Simulation summary

| crystal | space group | case | method | remark | result | experimental value |
|---|---|---|---|---|---|---|
| monoclinic Ta11W5 | Pm, #6 | (10-1) face | r2SCAN+rVV10 | - | surface formation energy 3.17 J m-2 | - |
| tetragonal CuMg2GaS4 | I-42m, #121 | - | Boltzmann equation in the hybrid HSE06 | - | proportion of lattice thermal conductivity due to interband phonon tunnelling at room temperature (Boltzmann transport, HSE06) 3.33 %; max/min LTC anisotropy at room temperature (DFT-HSE06 + BTE) 1.09; lattice thermal conductivity along the least conductive direction at room temperature (BTE, HSE06) 5.40 W/m·K; HSE06-BTE average phonon linewidth normalized by frequency at room temperature 2.52 %; HSE06 lattice thermal conductivity κ_lat at room temperature, averaged over x, y and z 5.72 W/m·K | - |
| ScCrC2 | P63/mmc | - | r2SCAN, from the optical spectrum | - | intraband plasma energy ħω_p 3.40 eV | - |
| cubic Pt7Cu | Fm-3m, #225 | - | Eliashberg theory (on r2SCAN's linear response, with PBEsol's spin-orbit correction) | - | Sommerfeld constant from r2SCAN with any spin-orbit coupling correction included 33.97 mJ/(mol K²); r2SCAN superconducting critical temperature from the anisotropic Eliashberg equations with any spin–orbit coupling (SOC) correction applied 1.0 K; electron-phonon coupling constant 0.479; Tc from the isotropic Eliashberg equations using r2SCAN with any SOC correction applied 0.7 K; clean-limit λL (r2SCAN, SOC-corrected where applicable) 39 nm; ξ_clean (r²SCAN, incl. spin-orbit coupling correction, if any) 555 nm | - |
| tetragonal Nb2CrB2 | P4/mbm, #127 | - | DFT (r2SCAN) | - | shear modulus μ 201 GPa; Young's modulus E 483 GPa | - |
| tetragonal KDySe4 | P4/nbm, #125 | (001) face | r2SCAN+rVV10 | may be polar | surface formation energy 0.86 J m-2 | - |
| HfNiAg | I4mm | - | DFT (r2SCAN) | - | bulk modulus K 146 GPa | - |
| Fe2TiGa | Fm-3m | - | DFT (r2SCAN) | - | heat of formation -0.19 eV/atom | - |
| Sc3BO6 | Pnma | - | G0W0 with the Bethe-Salpeter equation (from r2SCAN) | - | lowest direct exciton energy (G0W0+BSE) 6.17 eV; calculated binding energy of the exciton associated with the optical gap 1.07 eV | - |
| Ca2Au3In4Si2 | Cmmm | - | DFT (r2SCAN) | - | atomic volume 22.8 Å³/atom | - |
| Nd2CdO2Se2 | P42/nmc | - | an independent-particle absorption spectrum (r2SCAN, shifted to HSE06's gap) | 4f levels left out | calculated blueshift of the optical absorption onset from the electronic band gap 0.04 eV; birefringence value (Δn) at λ = 589 nm 0.059; index of refraction at 589 nm 2.54 | - |
| rhombohedral AlSiSe3 | R-3, #148 | temperature: 300, grain: 20 | HSE06+D3 | - | lattice thermal conductivity (LTC) along the highest-LTC direction, HSE06-BTE, 300 K 14.20 W/m·K; average isotopically pure lattice thermal conductivity at room temperature (BTE, HSE06) 10.66 W/m·K; proportion of heat-carrying phonon scattering due to 4-phonon interactions at room temperature (Peierls-Boltzmann equation, HSE06 hybrid functional) 4.0 %; κ-weighted median phonon MFP (HSE06, BTE, 300 K) 65.4 nm; lattice thermal conductivity along the a axis at room temperature from the Boltzmann transport equation with HSE06 14.20 W/m·K; κph,b (300 K, HSE06 BTE) 14.20 W/m·K | - |
| tetragonal Fe10GaAl5 | I422, #97 | - | DFT (r2SCAN) | - | heat of formation -0.09 eV/atom | - |
| hexagonal Y3AlN2 | P6_3/mmc, #194 | - | DFT (r2SCAN) | - | bulk modulus K 109 GPa | - |
| cubic GaMo4Te4Se4 | F-43m, #216 | - | DFT (r2SCAN) | - | atomic volume 23.8 Å³/atom | volume 23.03 Å³/atom (diffraction) |
| LaIn3 | Pm-3m | - | DFT (r2SCAN) | - | heat of formation -0.59 eV/atom | formation enthalpy -209 kJ/mol (AuCu3 type, 298 K, calorimetry) |